{"formula": "Li2O", "sg": "Pn-3m", "experimental value": "Li2O (antifluorite, Fm-3m): highest zone-centre phonon = 520 cm⁻¹ (powder, Raman spectroscopy)", "xc": "PET-OMat-S (machine-learned potential)", "remark": "without LO-TO splitting", "highest-frequency Γ mode without LO–TO splitting [1/cm]": 722}
{"formula": "hcp Ag", "sg": "P63/mmc", "case": "+3% biaxial strain in the (0001) plane, other dimensions held", "xc": "EAM (force field)", "remark": "without LO-TO splitting", "highest-frequency Γ mode without LO–TO splitting [1/cm]": 153}
{"formula": "Ru3Rh", "sg": "P-6m2", "case": "-1.5% biaxial strain in the (0001) plane, other dimensions held", "xc": "GGA-PBE", "remark": "without LO-TO splitting", "highest-frequency Γ mode without LO–TO splitting [1/cm]": 265}
{"formula": "Sr2TiSnO6", "sg": "I4/m", "xc": "GGA-PBE", "remark": "without LO-TO splitting", "highest-frequency Γ mode without LO–TO splitting [1/cm]": 753}
{"formula": "ZnO", "sg": "F-43m", "case": "-4.5% biaxial strain in the (110) plane, other dimensions held", "experimental value": "ZnO (P63mc): highest zone-centre phonon = 552 cm⁻¹ (the silent B1 mode, at 10 K, by inelastic neutron scattering, on a single crystal)", "xc": "WC", "remark": "without LO-TO splitting", "highest-frequency Γ mode without LO–TO splitting [1/cm]": 480}
{"formula": "AlGaInP3", "sg": "P3m1", "case": "uniaxial strain ∥ [1-100]: -1.5%", "xc": "PET-OMAD-S (machine-learned potential)", "remark": "without LO-TO splitting", "highest-frequency Γ mode without LO–TO splitting [1/cm]": 428}
{"formula": "β-tin Si", "sg": "I41/amd", "experimental value": "Si (diamond cubic, Fd-3m): highest zone-centre phonon = 520.4 cm⁻¹ (Raman spectroscopy)", "xc": "GGA-PBEsol", "remark": "without LO-TO splitting", "highest-frequency Γ mode without LO–TO splitting [1/cm]": 328}
{"formula": "SnTa", "sg": "P63/mmc", "xc": "GGA-PBEsol", "remark": "without LO-TO splitting", "highest-frequency Γ mode without LO–TO splitting [1/cm]": 236}
{"formula": "NbZrHf2O8", "sg": "Pmm2", "xc": "SevenNet-0 (machine-learned potential)", "remark": "without LO-TO splitting", "highest-frequency Γ mode without LO–TO splitting [1/cm]": 607}
{"formula": "Nb2TiRe", "sg": "P2/m", "case": "+2.4% biaxial strain in the (001) plane, other dimensions held", "xc": "GGA-PBEsol", "remark": "without LO-TO splitting", "highest-frequency Γ mode without LO–TO splitting [1/cm]": 241}
{"formula": "chalcopyrite BeSiN2", "sg": "I-42d", "xc": "GGA-PBE", "remark": "without LO-TO splitting", "highest-frequency Γ mode without LO–TO splitting [1/cm]": 869}
{"formula": "SnZrCaPbO6", "sg": "F-43m", "xc": "MACE-MPA-0 (machine-learned potential)", "remark": "without LO-TO splitting", "highest-frequency Γ mode without LO–TO splitting [1/cm]": 791}
{"formula": "ZrV2N3", "sg": "I4/mmm", "xc": "SevenNet-0 (machine-learned potential)", "remark": "without LO-TO splitting", "highest-frequency Γ mode without LO–TO splitting [1/cm]": 525}
{"formula": "ordered HgS0.5Se0.5", "sg": "P-4m2", "case": "uniaxial strain ∥ [001]: +1%", "xc": "GGA-PBEsol", "remark": "without LO-TO splitting", "highest-frequency Γ mode without LO–TO splitting [1/cm]": 227}
{"formula": "smithsonite (ZnCO3)", "sg": "R-3c", "case": "-2.4% uniaxial strain along [0001]", "experimental value": "unstrained ZnCO3 (R-3c): highest zone-centre phonon = 1408 cm⁻¹ (powder, Raman)", "xc": "GGA-PBEsol", "remark": "without LO-TO splitting", "highest-frequency Γ mode without LO–TO splitting [1/cm]": 1410}
{"formula": "Re2LuSiC", "sg": "Cmcm", "xc": "SevenNet-l3i5 (machine-learned potential)", "remark": "without LO-TO splitting", "highest-frequency Γ mode without LO–TO splitting [1/cm]": 943}